We ran HSE06 + SOC on electrons in Lu2Ti2O7 (C2/m) (remark: The electrons are so heavy that they may hop rather than move in bands, which the calculation assumes) and found that its thermopower at 300 K for a doping level of 1e+18 cm⁻³ is -784 uV/K, its thermopower at 300 K for a doping level of 1e+19 cm⁻³ is -586 uV/K, its thermopower at 300 K for a doping level of 1e+20 cm⁻³ is -388 uV/K and its thermopower at 300 K for a doping level of 1e+21 cm⁻³ is -195 uV/K.
When Y2InSbO7 (Imma) is calculated with r2SCAN, the Δa/a0 in percent at a ΔV/V0 of 1% is 0.39, the percent change in lattice parameter b per 1% change in volume is 0.27 and the percent expansion of the c axis for 1% volume expansion is 0.34.
When chalcopyrite cadmium silicon diarsenide is calculated with r2SCAN, the specific heat capacity at constant volume cV (T = 298 K) is 0.313 J/g·K.
We ran r2SCAN+rVV10 on HfNCl (hafnium chloronitride) (No. 166) (at 600 K) and found that its single-grain lattice thermal conductivity κl (a axis, 100 nm grain) is 6.6 W/mK, its lattice thermal conductivity along the b axis within a single 100 nm grain is 6.6 W/mK and its lattice thermal conductivity along the c axis within a single 100 nm grain is 0.38 W/mK.
When p-type transport in K₃AuSe₂ (No. 167) is calculated with r2SCAN + SOC (remark: The holes are so heavy that they may hop rather than move in bands, which the calculation assumes), the thermopower at 300 K for a doping level of 1e+18 cm⁻³ is 727 uV/K, the thermopower at 300 K for a doping level of 1e+19 cm⁻³ is 529 uV/K, the thermopower at 300 K for a doping level of 1e+20 cm⁻³ is 330 uV/K and the thermopower at 300 K for a doping level of 1e+21 cm⁻³ is 131 uV/K.
We ran r2SCAN+rVV10 on CsMg(NH)(NH₂) (No. 62) and found that its ΔE_hull is 0.0 meV/atom, its cohesion energy is 3.35 eV per atom and its ρ is 3.32 g/cm³.
When LuOBr (lutetium oxide bromide) (No. 129) (at 600 K) is calculated with r2SCAN+rVV10, the median phonon MFP for thermal transport is 2.9 nm, the median group velocity vg of the heat carriers is 2.3 km/s and the median lifetime of heat-carrying phonons is 1.8 ps.
When p-type transport in NaCl-type sodium iodide is calculated with r2SCAN + SOC, the thermopower at 300 K for a doping level of 1e+18 cm⁻³ is 610 uV/K, the thermopower at 300 K for a doping level of 1e+19 cm⁻³ is 412 uV/K, the thermopower at 300 K for a doping level of 1e+20 cm⁻³ is 221 uV/K and the thermopower at 300 K for a doping level of 1e+21 cm⁻³ is 77 uV/K.
When electrons in SeS2 (P1) is calculated with HSE06 + SOC, the thermopower at 900 K for a doping level of 1e+18 cm⁻³ is -687 uV/K, the thermopower at 900 K for a doping level of 1e+19 cm⁻³ is -489 uV/K, the thermopower at 900 K for a doping level of 1e+20 cm⁻³ is -298 uV/K and the thermopower at 900 K for a doping level of 1e+21 cm⁻³ is -137 uV/K.
Measurements on MoTe2 (P21/m) find a formation enthalpy of -84 kJ/mol (powder, 298.15 K, quoted from O'Hare and Hope). We ran r2SCAN+rVV10 on MoTe₂ (molybdenum(IV) telluride) (No. 187) and found that its formation energy from the elements is -0.3 eV per atom.
When delta-NiIn (No. 221) is calculated with r2SCAN, the relative increase in electrical resistivity with temperature at 300 K is 0.35 % per K, the volume resistivity at 77 K is 1.8 uOhm cm, the resistivity of a 8 nm nanowire along the most favorable of the three axes at 300 K is 21 uOhm cm, the electronic mean free path λ at T = 300 K weighted by contribution to the current is 13 nm, the Drude scattering time τ at 300 K is 12 fs and the carrier thermal conductivity at 300 K according to the Wiedemann–Franz law is 84 W/mK.
We ran r2SCAN + SOC on Y₂Ru₃Ge₅ (No. 72) (remark: The undoped crystal's own electrons and holes change the coefficient by 10 μV/K or more up to 10²⁰ per cm³ at 300 K, up to 10²¹ at 600 K and up to 10²¹ at 900 K, and the second set's often at heavier doping and lower temperature too. Those values hang on the overlap, and on giving electrons and holes the same relaxation time. HSE06 gives these bands no gap) and found that its Seebeck coefficient Sa of the undoped material at 300 K is 4 uV/K, its Seebeck coefficient Sa of the undoped material at 600 K is 10 uV/K, its Seebeck coefficient Sa of the undoped material at 900 K is 15 uV/K, its intrinsic Seebeck coefficient along the b axis at 300 K is -10 uV/K, its intrinsic Seebeck coefficient along the b axis at 600 K is 3 uV/K and its intrinsic Seebeck coefficient along the b axis at 900 K is 5 uV/K.